revPBE predicts that tetragonal Ti2TaWN2 (P4mm) has an average volume per atom of 13 Å³ per atom.

r2SCAN gives Ru2RhPt (P4mm) an average volume per atom of 14 Å³ per atom.

PBEsol predicts that rock-salt PbSe (Fm-3m) has an average volume per atom of 28 Å³ per atom. Experiment gives it a volume of 28.45 Å³/atom (120 K, diffraction).

LDA predicts that rock salt lead telluride has an average volume per atom of 32 Å³ per atom. When PbTe (Fm-3m) is measured, the volume is 33.61 Å³/atom (298 K, diffraction).

r2SCAN predicts that HfMoSi4 (P4/mmm) has an average volume per atom of 15 Å³ per atom.

PBEsol predicts that perovskite potassium zinc fluoride (6 GPa) has an average volume per atom of 13 Å³ per atom. In experiments on KZnF3 (Pm-3m) at ambient pressure, the volume is 13.29 Å³/atom (diffraction).

LDA gives trigonal WMoGe (P3m1) an average volume per atom of 15 Å³ per atom.

PBEsol gives zinc blende cadmium selenide (+1.6% (001) biaxial strain) an average volume per atom of 28 Å³ per atom. As measured, unstrained CdSe (P63mc) has a volume of 28.05 Å³/atom (diffraction).

SevenNet-0 (machine-learned potential) predicts that ScAlN2 (P4/nmm) has an average volume per atom of 10 Å³ per atom.

MS2 gives ZnMg2N2 (P-3m1) an average volume per atom of 11 Å³ per atom.

PET-OMAD-S (machine-learned potential) gives cubic Hf4CN3 (Pm-3m) an average volume per atom of 12 Å³ per atom.

WC gives rock salt germanium monosulfide an average volume per atom of 19 Å³ per atom. In experiments on GeS (Pnma), the volume is 20.48 Å³/atom (diffraction).

PBEsol gives tetragonal InAl2Sb2As (I-4m2) an average volume per atom of 29 Å³ per atom.

PBE gives cubic KCaF3 (potassium calcium fluoride) (Pm-3m) an average volume per atom of 18 Å³ per atom.

PET-OMat-S (machine-learned potential) gives tetragonal B2NAs (P-4m2) (+2% (001) biaxial strain) an average volume per atom of 10 Å³ per atom.

RPBE predicts that rock-salt ScS (Fm-3m) has an average volume per atom of 18 Å³ per atom. Experiment gives it a volume of 17.23 Å³/atom (diffraction).